{"compound": "O3 Te1", "space_group": "No. 167", "system": "(10-10) in-plane biaxial strain of +0.8%", "method": "r2SCAN", "cell volume per atom [Å^3/atom]": 12, "measured": "unstrained O3 Te1 (R-3c): volume 11.35 Å³/atom (diffraction)"}
{"compound": "ordered CsLiS0.5Se0.5", "space_group": "No. 99", "method": "PBEsol", "low-frequency dielectric constant": 9}
{"compound": "CaMgGa2Al", "space_group": "I-4m2", "method": "MACE-MPA-0 (machine-learned potential)", "elastic constant C44 [GPa]": 31.09, "Poisson's ratio (Voigt–Reuss–Hill average)": 0.253, "longitudinal sound velocity vl (polycrystalline) [km/s]": 4.944, "transverse elastic wave velocity in the polycrystal [km/s]": 2.842, "elastic Debye temperature θD [K]": 338.4}
{"compound": "MgLaNi2Si2", "space_group": "P-3m1", "method": "GAM", "near-Fermi-level density of states (DOS, window half-width ≈ 0.2 eV) [states/eV per atom]": 0.627}
{"compound": "As2 Ga1 In5 Sb4", "space_group": "No. 156", "method": "SG4", "bulk modulus K [GPa]": 47}
{"compound": "Ir1 Mg1 Ni1 Zr1", "space_group": "No. 216", "method": "RPA@r2SCAN", "formation energy from the elements [eV atom⁻¹]": -0.6}
{"compound": "wurtzite LaN", "method": "optB88-vdW", "calculated band gap [eV]": 1.2}
{"compound": "Au5 Fe1", "space_group": "No. 65", "method": "r2SCAN", "net spin moment [μB/atom]": 0.6}
{"compound": "As1 Ni5 Si1", "space_group": "No. 123", "system": "-1% [001] uniaxial strain", "method": "HSE06", "calculated band gap [eV]": 0.0}
{"compound": "cristobalite-type PNO", "space_group": "No. 24", "method": "r2SCAN+D4", "lowest optical phonon frequency at Γ (imaginary shown as negative) [cm⁻¹]": 235.3, "⟨ε∞⟩": 3.070, "n∞ (orientational average)": 1.752}
{"compound": "As1 H1 Ra1", "space_group": "No. 160", "method": "DSH", "calculated band gap [eV]": 2.0}
{"compound": "stannite-type Cu2ZnSnSe4", "method": "LDA", "lowest optical phonon frequency at Γ (imaginary shown as negative) [cm⁻¹]": 58.13}
{"compound": "SnGeSi", "space_group": "P-3m1", "system": "+3% biaxial strain in the (0001) plane", "method": "GFN1-xTB (tight binding)", "cell volume per atom [Å^3/atom]": 27}
{"compound": "C5 Ta2 W3", "space_group": "No. 187", "method": "r2SCAN-L", "near-Fermi-level density of states (DOS, window half-width ≈ 0.2 eV) [states/eV per atom]": 0.444}
{"compound": "ordered In0.6Ga0.2Al0.2As0.4Sb0.6", "space_group": "No. 8", "method": "r2SCAN", "remark": "doubtful: the gap is so narrow that the bands may be inverted", "electron band mass [m_0]": 0.03}
{"compound": "As2 S1 Te2", "space_group": "No. 166", "method": "r2SCAN+D4", "electron band mass [m_0]": 0.11}
{"compound": "ordered Sn0.5Si0.5O2", "space_group": "No. 17", "method": "MS1", "hole effective mass (harmonic mean over directions) [m_0]": 2.660}
{"compound": "Nb2CrZn", "space_group": "P4/mmm", "method": "HSE06", "bulk modulus K [GPa]": 179}
{"compound": "Cd3ZnTe4", "space_group": "Amm2", "system": "+3% uniaxial strain along [100]", "method": "PBE0-1/3", "remark": "without LO-TO splitting", "highest Γ-point phonon frequency [cm⁻¹]": 164}
{"compound": "Al6 Si5", "space_group": "No. 167", "system": "(0001) in-plane biaxial strain of -0.8%", "method": "MS-B86bl", "cell volume per atom [Å^3/atom]": 19}
{"compound": "Ag2 Ba1 S2 Sn1 Te2", "space_group": "No. 5", "method": "PBEsol", "electron band mass [m_0]": 0.80}
{"compound": "Ir1 Mo3 Ti4", "space_group": "No. 47", "method": "MACE-MPA-0 (machine-learned potential)", "lowest optical phonon frequency at Γ (imaginary shown as negative) [cm⁻¹]": 76.01}
{"compound": "C1 Si1", "space_group": "No. 12", "system": "-2.4% [100] uniaxial strain", "method": "PBEsol", "cell volume per atom [Å^3/atom]": 11, "measured": "unstrained C1 Si1 (R3m): volume 10.33 Å³/atom (diffraction)"}
{"compound": "Cd5 Mg1 S2 Te4", "space_group": "No. 156", "system": "under an applied pressure of 6 GPa", "method": "HISS", "calculated band gap [eV]": 1.5}